Simulation summary

r2SCAN run on tetragonal Ti₂MnIr₂PdIn₂ (space group P-4m2) finished: D_calc = 11.66 g/cm³, average nearest-neighbor distance ⟨dNN⟩ = 2.690 angstrom, lattice parameter along the a axis = 4.382 angstrom, c = 6.460 angstrom, average In-site bond length (14 nearest neighbors) = 2.902 angstrom
HSE06 run on Pb4ZnS4Se (space group R3m) finished: D_calc = 7.219 g/cm³, average nearest-neighbor distance ⟨dNN⟩ = 2.788 angstrom, lattice parameter along the a axis = 4.110 angstrom, c = 51.95 angstrom, average Zn-site bond length (6 nearest neighbors) = 2.756 angstrom
r2SCAN run on tetragonal Nb₅MnIr₄ (space group P4/mmm) finished: D_calc = 13.74 g/cm³, average nearest-neighbor distance ⟨dNN⟩ = 2.732 angstrom, lattice parameter along the a axis = 2.912 angstrom, c = 18.36 angstrom, average Ir-site bond length (12 nearest neighbors) = 2.839 angstrom
r²SCAN+rVV10 run on monoclinic VSnTeS₂Se (space group Cm) finished: D_calc = 5.118 g/cm³, average nearest-neighbor distance ⟨dNN⟩ = 2.493 angstrom, lattice parameter along the a axis = 11.88 angstrom, b-axis length = 7.294 angstrom, c = 8.861 angstrom, ∠(a, c) of the conventional cell = 131.9 °
r2SCAN run on rhombohedral indium nitride (InN) (space group R3m) finished: D_calc = 6.832 g/cm³, average nearest-neighbor distance ⟨dNN⟩ = 2.166 angstrom, lattice parameter along the a axis = 3.543 angstrom, c = 43.20 angstrom, average In-site bond length (4 nearest neighbors) = 2.166 angstrom [observed: InN (P63mc): density 6.81 g/cm³ (298 K)]
r2SCAN run on wurtzite indium antimonide (space group P6₃mc) finished: D_calc = 5.570 g/cm³, average nearest-neighbor distance ⟨dNN⟩ = 2.838 angstrom, lattice parameter along the a axis = 4.625 angstrom, c = 7.614 angstrom, minimum distance from In to any other atom = 2.838 angstrom [observed: InSb (F-43m): density 5.775 g/cm³ (298 K); InSb (P63mc): a = 4.571, c = 7.522 Å (nanostructure, X-ray diffraction)]
PBEsol run on trigonal PbMn₂F₆ (space group P-31m) finished: D_calc = 5.195 g/cm³, average nearest-neighbor distance ⟨dNN⟩ = 2.148 angstrom, lattice parameter along the a axis = 5.552 angstrom, c = 5.162 angstrom, average Pb-site bond length (6 nearest neighbors) = 2.470 angstrom
r2SCAN run on tetragonal La₄Si₂O (space group I4/mmm) finished: D_calc = 5.546 g/cm³, average nearest-neighbor distance ⟨dNN⟩ = 2.733 angstrom, lattice parameter along the a axis = 4.794 angstrom, c = 16.36 angstrom, average Si-site bond length (9 nearest neighbors) = 3.327 angstrom
HSE06 run on CsGaTe2 (space group Ama2) finished: D_calc = 3.927 g/cm³, average nearest-neighbor distance ⟨dNN⟩ = 2.947 angstrom, lattice parameter along the a axis = 6.848 angstrom, b-axis length = 14.06 angstrom, average Ga-site bond length (4 nearest neighbors) = 2.635 angstrom
PBEsol run on monoclinic Co₂Nb₃Ge₄ (space group C2/m) finished: D_calc = 8.570 g/cm³, average nearest-neighbor distance ⟨dNN⟩ = 2.386 angstrom, lattice parameter along the a axis = 9.874 angstrom, b-axis length = 3.888 angstrom, c = 7.429 angstrom, ∠(a, c) of the conventional cell = 111.0 °
PBEsol run on cubic NpCo₂ (space group Fd-3m) finished: D_calc = 15.45 g/cm³, average nearest-neighbor distance ⟨dNN⟩ = 2.517 angstrom, lattice parameter along the a axis = 6.732 angstrom, average Co-site bond length (6 nearest neighbors) = 2.380 angstrom [observed: a = 7.043 Å (powder diffraction)]
r2SCAN run on orthorhombic Ca₂HfSc₃Ir₄ (space group C222) finished: D_calc = 8.891 g/cm³, average nearest-neighbor distance ⟨dNN⟩ = 2.757 angstrom, lattice parameter along the a axis = 6.171 angstrom, b-axis length = 11.40 angstrom, c = 6.174 angstrom, average Sc-site bond length (4 nearest neighbors) = 2.704 angstrom
PBEsol run on hexagonal Ni₉InSn₂ (space group P-6m2) finished: D_calc = 8.960 g/cm³, average nearest-neighbor distance ⟨dNN⟩ = 2.450 angstrom, lattice parameter along the a axis = 2.906 angstrom, c = 22.31 angstrom, average Ni-site bond length (12 nearest neighbors) = 2.688 angstrom
r2SCAN run on L12-ordered AgCu₃ finished: D_calc = 9.578 g/cm³, average nearest-neighbor distance ⟨dNN⟩ = 2.635 angstrom, lattice parameter along the a axis = 3.727 angstrom, average Ag-site bond length (12 nearest neighbors) = 2.635 angstrom
r2SCAN run on orthorhombic VSi₂C₃ (space group Cmc2₁) finished: D_calc = 3.655 g/cm³, average nearest-neighbor distance ⟨dNN⟩ = 1.896 angstrom, lattice parameter along the a axis = 3.115 angstrom, b-axis length = 16.64 angstrom, c = 5.019 angstrom, average V-site bond length (4 nearest neighbors) = 1.984 angstrom
r2SCAN run on orthorhombic Au₄In₃Sb (space group Pmmm) finished: D_calc = 11.35 g/cm³, average nearest-neighbor distance ⟨dNN⟩ = 2.836 angstrom